First-principles data

Hg2BeSSe2 (Imm2) by PBEsol (remark: without LO-TO splitting) → top zone-centre optical mode 474 cm-1
Co-Cu-Al compound Co5CuAl6 (Cmmm) by SevenNet-0 (machine-learned potential) (remark: without LO-TO splitting) → top zone-centre optical mode 344 cm-1
C6H6N2O2 (Pna21) by HSE06+D3 (remark: without LO-TO splitting) → top zone-centre optical mode 3506 cm-1
Na2CAs2 (I4/mmm) by PET-MAD-S 1.6 (machine-learned potential) (remark: without LO-TO splitting) → top zone-centre optical mode 1004 cm-1
Mg2CdZnS4 (P3m1) by PBEsol (remark: without LO-TO splitting) → top zone-centre optical mode 381 cm-1
ε-FeSi, at 4 GPa by LDA (remark: without LO-TO splitting) → top zone-centre optical mode 506 cm-1; vs lab value: FeSi (cubic B20, P213) at ambient pressure: highest zone-centre phonon 436 cm⁻¹ (Raman scattering)
HfSi6C7 (Imm2) by PET-OMat-S (machine-learned potential) (remark: without LO-TO splitting) → top zone-centre optical mode 872 cm-1
thallium oxide (Tl2O), nanosheet by r2SCAN (remark: without LO-TO splitting) → top zone-centre optical mode 412 cm-1
Ta2As2P (Cm) by PET-OMat-S (machine-learned potential) (remark: without LO-TO splitting) → top zone-centre optical mode 395 cm-1
Cd3MgSe3Te (P3m1) by r2SCAN (remark: without LO-TO splitting) → top zone-centre optical mode 286 cm-1
Ba-Au-Ga compound BaAuGa2 (Cmcm) by PBEsol (remark: without LO-TO splitting) → top zone-centre optical mode 181 cm-1
calcium indium oxide (Ca6In2O) (Fm-3m) by SevenNet-0 (machine-learned potential) (remark: without LO-TO splitting) → top zone-centre optical mode 266 cm-1
silver palladium selenide (Ag2PdSe2) (Cmc2_1) by PET-OMat-S (machine-learned potential) (remark: without LO-TO splitting) → top zone-centre optical mode 208 cm-1
C7H7N5O2S (P-1) by r²SCAN+D3(BJ) (remark: without LO-TO splitting) → top zone-centre optical mode 3592 cm-1
Co-Pt-Ni compound Co3PtNi4 (P4/mmm) by MACE-MPA-0 (machine-learned potential) (remark: without LO-TO splitting) → top zone-centre optical mode 243 cm-1
cesium rubidium potassium phosphide (Cs4RbKP2) (P-62m) by PET-OMat-S (machine-learned potential) (remark: without LO-TO splitting) → top zone-centre optical mode 130 cm-1
FeSbP (Pmn21) by PBEsol (remark: without LO-TO splitting) → top zone-centre optical mode 422 cm-1
WCo4Al3 (I4/mmm) by SevenNet-l3i5 (machine-learned potential) (remark: without LO-TO splitting) → top zone-centre optical mode 282 cm-1
barium chromium molybdenum oxide (BaCrMoO6) (Cm) by MACE-MPA-0 (machine-learned potential) (remark: doubtful: it relaxed to a cell whose proportions differ from the given one's by over 8%; without LO-TO splitting) → top zone-centre optical mode 882 cm-1
Ru-Ni-Pt compound RuNiPt6 (I4/mmm) by MACE-MPA-0 (machine-learned potential) (remark: without LO-TO splitting) → top zone-centre optical mode 210 cm-1
lanthanum nickel ruthenium silicide (LaNiRuSi2) (P4/nmm) by PET-OMat-S (machine-learned potential) (remark: without LO-TO splitting) → top zone-centre optical mode 370 cm-1
W-Co-Al compound WCo4Al5 (P4/mmm) by PET-OMat-S (machine-learned potential) (remark: without LO-TO splitting) → top zone-centre optical mode 412 cm-1
GdNiO2 (P4/mmm) by PBEsol (remark: without LO-TO splitting) → top zone-centre optical mode 612 cm-1
Rb2FeSe2 (Ibam) by PBEsol (remark: without LO-TO splitting) → top zone-centre optical mode 239 cm-1
CdZn2Hg3Se3Te3 (Cm) by PET-MAD-S 1.6 (machine-learned potential) (remark: without LO-TO splitting) → top zone-centre optical mode 204 cm-1
Sc-Ag-Zn compound Sc2AgZn (Cmcm) by PET-OMat-S (machine-learned potential) (remark: without LO-TO splitting) → top zone-centre optical mode 216 cm-1
tin zirconium bromide (SnZrBr6) (C2/m) by PET-OMat-S+D3(BJ) (machine-learned potential) (remark: without LO-TO splitting) → top zone-centre optical mode 215 cm-1
Cs3PoF (Pm-3m) by PET-MAD-S 1.6 (machine-learned potential) (remark: without LO-TO splitting) → top zone-centre optical mode 154 cm-1
Fe-Mn-Ni compound Fe8MnNi (P3m1) by PET-OMat-S (machine-learned potential) (remark: without LO-TO splitting) → top zone-centre optical mode 294 cm-1
zinc silicide (Zn2Si) (Fm-3m) by PBEsol (remark: without LO-TO splitting) → top zone-centre optical mode 253 cm-1
HfTiZr4Si4 (P4/m) by PBEsol (remark: without LO-TO splitting) → top zone-centre optical mode 421 cm-1
Ir-Ni compound IrNi4 (I4/mmm) by SevenNet-l3i5 (machine-learned potential) (remark: without LO-TO splitting) → top zone-centre optical mode 260 cm-1